{"formula": "orthorhombic TiMoHfN3", "sg": "Imm2", "xc": "DFT (PBE)", "remark": "doubtful: it includes the strain energy of another functional's geometry", "ΔH_f [eV per atom]": -1.33}
{"formula": "cubic CoSbS", "sg": "P2_13", "xc": "PW91", "V/N [Å³/atom]": 16.9, "measured": "CoSbS (Pmn21): volume = 17.15 Å³/atom (diffraction)"}
{"formula": "hexagonal SnHgCaSe3", "sg": "P-6", "xc": "MACE-MPA-0 (machine-learned potential)", "lowest zone-centre optic mode frequency (negative when imaginary) [cm^-1]": 16.28}
{"formula": "GaAl2AsSb2", "sg": "Cm", "xc": "DFT-LDA", "K_0 [GPa]": 62}
{"formula": "osbornite (TiN)", "case": "+0.5% uniaxial strain along [111]", "xc": "MEAM (force field)", "lowest zone-centre optic mode frequency (negative when imaginary) [cm^-1]": 469.5}
{"formula": "cubic AgKGeF6", "sg": "F-43m", "case": "on the lattice of KAgSiF6", "xc": "DFT (PBE)", "ε_s": 6.3}
{"formula": "cubic Co4HgCdO8", "sg": "F-43m", "xc": "CHGNet 0.3.0 (machine-learned potential)", "remark": "without LO-TO splitting", "highest phonon wavenumber at q = 0 (without LO–TO splitting) [cm^-1]": 544}
{"formula": "rhombohedral Cd2SeS", "sg": "R3m", "xc": "DFT (PBE)", "V/N [Å³/atom]": 27.9}
{"formula": "GaAlBN3", "sg": "P3m1", "xc": "DFT-LDA", "average electron effective mass [m_e]": 0.40}
{"formula": "monoclinic Mo3WS5Se3", "sg": "Pm", "case": "+4.5% shear strain between [010] and [001]", "xc": "PET-OMat-S+D3(BJ) (machine-learned potential)", "remark": "without LO-TO splitting", "highest phonon wavenumber at q = 0 (without LO–TO splitting) [cm^-1]": 445}
{"formula": "tetragonal Ca4CCl4", "sg": "I4/mmm", "xc": "PET-OMAD-S (machine-learned potential)", "K_0 [GPa]": 51}
{"formula": "rhombohedral MoZrLi2O6", "sg": "R3", "xc": "MACE-MPA-0 (machine-learned potential)", "lowest zone-centre optic mode frequency (negative when imaginary) [cm^-1]": 133.3}
{"formula": "rhombohedral ZnCd4O5", "sg": "R-3m", "xc": "DFT (PBE)", "remark": "doubtful", "density of electronic states g(E) within roughly 0.2 eV on either side of the Fermi level [states/eV per atom]": 0.028}
{"formula": "monoclinic AlScIn2N4", "sg": "Cm", "case": "on the lattice of In2GaAlN4", "xc": "vdW-DF2", "calculated lowest direct bandgap [eV]": 1.740}
{"formula": "ZrWS3Te", "sg": "P3m1", "xc": "AM05", "density of electronic states g(E) within roughly 0.2 eV on either side of the Fermi level [states/eV per atom]": 0.609}
{"formula": "tetragonal Cu3YBa2O8", "sg": "P4/mmm", "case": "-2% biaxial strain in the (001) plane", "xc": "SevenNet-l3i5 (machine-learned potential)", "strain energy E_s [meV atom⁻¹]": 9.079, "average in-plane stress (σ_xx + σ_yy)/2 (tensile > 0) [GPa]": -5.809}
{"formula": "ZrHfSe4", "case": "ultrathin sheet, +2% uniaxial strain along a shortest lattice vector", "xc": "rVV10", "calculated lowest direct bandgap [eV]": 0.409}
{"formula": "alpha-WO3", "sg": "P4/nmm", "xc": "SevenNet-0 (machine-learned potential)", "remark": "without LO-TO splitting", "highest phonon wavenumber at q = 0 (without LO–TO splitting) [cm^-1]": 955}
{"formula": "RhPt3O8", "sg": "P2/m", "xc": "MACE-MPA-0 (machine-learned potential)", "K_0 [GPa]": 172}
{"formula": "hexagonal AuScGe", "sg": "P6_3mc", "case": "at 10 GPa", "xc": "DFT (PBE)", "V/N [Å³/atom]": 17.5, "measured": "AuScGe (P63mc) at ambient pressure: volume = 18.34 Å³/atom (diffraction)"}
{"formula": "tetragonal Al2BiLaO6", "sg": "I-42m", "xc": "DFT (PBE)", "average electron effective mass [m_e]": 0.31}
{"formula": "SnSi7", "sg": "P-43m", "case": "+0.5% biaxial strain in the (001) plane", "xc": "DFT (PBE)", "remark": "without LO-TO splitting", "highest phonon wavenumber at q = 0 (without LO–TO splitting) [cm^-1]": 468}
{"formula": "trigonal AlGaInP3", "sg": "P3m1", "xc": "DFT (PBEsol)", "lowest zone-centre optic mode frequency (negative when imaginary) [cm^-1]": 56.98}
{"formula": "KYSn2O6", "sg": "Fm-3m", "xc": "DFT (PBEsol)", "ΔH_f [eV per atom]": -1.98}
{"formula": "VBiBr6", "case": "ultrathin sheet, +1% uniaxial strain along a shortest lattice vector", "xc": "DFT (PBE)", "magnetization M [μ_B/atom]": 0.25}
{"formula": "monoclinic ScLaO3", "sg": "P2/m", "xc": "WC", "average electron effective mass [m_e]": 1.29}
{"formula": "CdSnS3", "sg": "R32", "xc": "SevenNet-0 (machine-learned potential)", "c44 [GPa]": 12.54, "Voigt-Reuss-Hill Poisson ratio ν_VRH": 0.402, "polycrystalline P-wave velocity [km s⁻¹]": 4.253, "polycrystalline shear wave velocity [km s⁻¹]": 1.726, "Debye temperature (elastic) [K]": 204.9}
{"formula": "orthorhombic CoSe", "sg": "Cmcm", "case": "-1% biaxial strain in the (001) plane", "xc": "MACE-MPA-0 (machine-learned potential)", "V/N [Å³/atom]": 14.8, "measured": "unstrained CoSe (P63/mmc): volume = 15.12 Å³/atom (diffraction)"}
{"formula": "monoclinic LuYLa2O6", "sg": "Pm", "xc": "B3LYP", "calculated lowest direct bandgap [eV]": 5.763}
{"formula": "hexagonal Hf2SrBaS6", "sg": "P-6m2", "xc": "DFT (PBE)", "ΔH_f [eV per atom]": -1.82}
{"formula": "CrTiN2", "sg": "P4/mmm", "xc": "DFT (PBE)", "density of electronic states g(E) within roughly 0.2 eV on either side of the Fermi level [states/eV per atom]": 0.345, "average v_F [10⁵ m/s]": 5.383, "spin polarization near the Fermi level [%]": -13.71, "G_Hill [GPa]": 166.3, "Hill-averaged Young's modulus [GPa]": 411.6, "c11 [GPa]": 499.8}
{"formula": "rhombohedral ZrSc2PbO6", "sg": "R32", "xc": "MACE-MPA-0 (machine-learned potential)", "remark": "without LO-TO splitting", "highest phonon wavenumber at q = 0 (without LO–TO splitting) [cm^-1]": 678}